First-principles data

formula & symmetry & system & method & remark & result & experiment \\
\hline
wolframite-type magnesium wolframate & - & +1.12% shear strain between [100] and [010] & HSEsol & - & calculated E$_{g}$^dir 4.868 eV & unstrained MgWO4 (wolframite, monoclinic, P2/c): band gap = 4.06 eV \\
As$_{2}$Ga$_{2}$In$_{5}$P$_{5}$ & R3m, #160 & +1.5% biaxial strain in the (0001) plane, other dimensions held & DFT (PBEsol) & without LO-TO splitting & top zone-centre optical mode 346 cm-1 & - \\
ordered TiIn$_{0.2}$Al$_{0.8}$ & P4/mmm, #123 & - & DFT-LDA & - & calculated E$_{g}$ 0.00 eV & - \\
CeIN & P4/nmm, #129 & - & TASK & - & harmonic average of the effective mass of holes over crystal directions 0.705 m_e & - \\
Ge$_{5}$P$_{6}$Sn & Cm, #8 & at 6 GPa & r2SCAN+D3(BJ) & - & calculated E$_{g}$ 0.00 eV & - \\
GaTa & Cmcm, #63 & - & DFT-LDA & - & mean atomic volume 15.7 Å³ per atom & - \\
ordered KMgP$_{0.5}$As$_{0.5}$ & P4mm, #99 & - & DSH & - & calculated E$_{g}$^dir 2.563 eV & - \\
HfIn$_{2}$O$_{6}$Zn & R3, #146 & - & DFT (PBEsol) & - & formation energy from the elements -2.09 eV atom⁻¹ & - \\
BCCo$_{4}$Sc$_{2}$Si$_{2}$ & Amm2, #38 & - & r2SCAN+rVV10 & - & electronic DOS in a window of about ±0.4 eV centered on the Fermi energy 0.417 states/eV per atom; mixing energy relative to ScCo$_{2}$BSi and ScCo$_{2}$CSi in the I4mm structure -6.055 meV atom⁻¹ & - \\
V2Al & I4/mmm & - & r2SCAN+SOC & - & mean atomic volume 14.0 Å³ per atom & - \\
Ag$_{2}$GeHgTe$_{4}$ & I$\bar{4}$, #82 & - & MS1 & - & formation energy from the elements -0.14 eV atom⁻¹ & - \\
Ca$_{2}$LaNbO$_{6}$ & R3, #146 & - & AM05 & - & average high-frequency dielectric constant 4.522; long-wavelength index of refraction (isotropic average) 2.127; Δn (n$_{e}$ − n$_{o}$) -0.056 & - \\
Pt7Pd & Fm-3m & - & DFT (PBEsol) & - & Voigt-Reuss-Hill Poisson ratio ν$_{VRH}$ 0.385; longitudinal wave velocity of the polycrystalline aggregate 4.266 km s⁻¹; polycrystalline transverse sound velocity 1.847 km s⁻¹; elastic Debye temperature θ$_{D}$ 252.1 K & - \\
PtS$_{2}$Se$_{2}$W & C2/m, #12 & - & HISS+SOC & - & calculated E$_{g}$ 0.00 eV & - \\
D022 NbPd3 & I4/mmm & - & r2SCAN meta-GGA & - & mean atomic volume 15.3 Å³ per atom & volume = 14.90 Å³/atom (diffraction) \\
AgB$_{2}$CuS$_{4}$ & I$\bar{4}$, #82 & +1.2% biaxial strain in the (100) plane & r2SCANh & - & calculated E$_{g}$^dir 2.969 eV; E(ε) − E(0) 2.044 meV atom⁻¹; direction-averaged in-plane stress σ$_{ip}$ (positive for tension) 1.790 GPa & - \\
N$_{2}$OScTa & Ima2, #46 & - & SevenNet-0 (machine-learned potential) & doubtful & G$_{H}$ 84.64 GPa; E$_{Hill}$ 225.2 GPa; Voigt-Reuss-Hill Poisson ratio ν$_{VRH}$ 0.330; longitudinal wave velocity of the polycrystalline aggregate 6.649 km s⁻¹; polycrystalline transverse sound velocity 3.346 km s⁻¹; elastic Debye temperature θ$_{D}$ 489.9 K & - \\
Ni$_{3}$PtSr$_{2}$ & R$\bar{3}$m, #166 & on the lattice of Sr2PtPd3 & r2SCAN meta-GGA & - & electronic DOS in a window of about ±0.2 eV centered on the Fermi energy 0.919 states/eV per atom & - \\
Lu$_{2}$MgO$_{6}$Sn & R$\bar{3}$, #148 & - & DFT (PBEsol) & doubtful & harmonic average of the effective mass of holes over crystal directions 3.456 m_e & - \\
MoNi$_{2}$Ru & P4/mmm, #123 & - & BEEF-vdW & without LO-TO splitting & top zone-centre optical mode 238 cm-1 & - \\
ordered Ta$_{0.5}$Nb$_{0.5}$Au$_{4}$ & Cmmm, #65 & - & SCAN & doubtful: it includes the strain energy of another functional's geometry & mixing energy relative to TaAu$_{4}$ and NbAu$_{4}$ in the I4/mmm structure -1.338 meV atom⁻¹ & - \\
Cd$_{2}$CuP$_{2}$Pd & P$\bar{6}$m2, #187 & - & DFT (PBEsol) & - & electronic DOS in a window of about ±0.2 eV centered on the Fermi energy 0.402 states/eV per atom & - \\
2H-stannic sulfide & P$\bar{3}$m1, #164 & +2.4% shear strain between [0001] and [11-20] & r2SCAN+D3(BJ) & - & average distance from each atom to its closest neighbor 2.565 Å; minimum first-shell distance around Sn 2.565 Å; longest Sn–neighbour distance in the first coordination sphere 2.572 Å & - \\
C$_{4}$Nb$_{2}$TiW & Pmm2, #25 & on the lattice of WTiMo2C4 & r2SCAN meta-GGA & - & average distance from each atom to its closest neighbor 2.186 Å; average nearest-neighbor distance at the 6-coordinate Nb site 2.215 Å & - \\